Calculated properties

compound	space group	case	functional	atomic volume [Å3/atom]	measured
Ni3CoGeSi3	Pm, monoclinic	+2% (001) biaxial strain	DFT (PBEsol)	12	-
orthorhombic perovskite NbKO3	-	-	DFT (r2SCAN)	13	volume 12.94 Å³/atom (diffraction)
PbBi2Te4	I-4m2	-	DFT (r2SCAN)	37	-
MnK2Ge2O6	C222_1, orthorhombic	-	PBE+U	17	-